Computed values

Crystal, Space group, Functional, Remark, Cell volume per atom [Å^3/atom], experiment
Y3CuGa2Al3, #189, MACE-MPA-0 (machine-learned potential), -, 20.1, -
Sc3NiPtCu3, #190, DFT (PBEsol), -, 16.0, -
Ru4Rh3, #176, PET-OMat-S (machine-learned potential), -, 13.9, -
NiAl2Ru2, #83, MS-PBEl, -, 12.8, -
PtBi2Se, #166, DFT (r2SCAN), -, 25.4, -
LaYCu2Hf4N8, Amm2, r2SCAN+SOC, -, 12.3, -
SrNi2Zn3, #191, DFT (r2SCAN), -, 16.4, -
Nb2Mn3Al, #194, hybrid DFT (HSE06), doubtful, 16.5, -
Co6Ni5, #2, MACE-MPA-0 (machine-learned potential), -, 11.0, -
ordered Cd0.2Zn0.8S0.2Te0.8, #8, DFT (PBEsol), -, 27.3, -
ordered Mg1.5Zn0.5IrSi, #8, DFT (r2SCAN), -, 16.0, -
ordered Hf0.75Zr0.25S2, #8, rev-vdW-DF2, -, 22.4, -
RuPdSb, #216, optB88-vdW, -, 19.5, -
TiRuFeAl, F-43m, DFT (r2SCAN), -, 13.2, -
CoAu8, #139, PET-OMat-S (machine-learned potential), not the ground state, 17.3, -
Zr2N, #164, DFT (r2SCAN), -, 16.4, -
Sn3TeO4Br2, #38, MACE-MPA-0 (machine-learned potential), doubtful: it relaxed to a cell whose proportions differ from the given one's by over 8%, 21.3, -
Ba5SnS6, #12, DFT (r2SCAN), -, 31.8, -
ordered In0.75Ga0.25As0.5Sb0.375P0.125, #42, DFT (PBEsol), -, 28.7, -
ordered ZrSi0.5Ge0.5O4, #119, SOGGA, -, 11.3, -
MnPdO4, #12, rVV10, not the ground state, 11.2, -
ordered Hf0.75Zr0.25CoNiIn, #215, BEEF-vdW, doubtful, 15.6, -
Sc4Mn4SiGe3, Pm, DFT (r2SCAN), not the ground state, 17.4, -
ordered Zr2.5Ti1.5PdAu, #44, hybrid DFT (HSE06), -, 19.1, -
Zr6InSb, #200, DFT (r2SCAN), -, 22.4, -
Al2Te2S3, #12, HSE06+D3(BJ), -, 23.9, -
Fe2PdB2, #127, rMS-RPBEl, -, 9.6, -
BaZnSe2, #84, DFT (PBEsol), -, 34.1, -
V4CoRu3, #229, HSEsol, -, 12.8, -
CuP4, P21/c, DFT (r2SCAN), -, 16.8, -
CdV2O6 (cadmium metavanadate), #38, DFT (PBEsol), -, 17.1, CdV2O6 (C2/m): volume = 12.01 Å³/atom (diffraction)
Ni4PdAlGa2, P4/mmm, PET-OMat-S (machine-learned potential), -, 12.4, -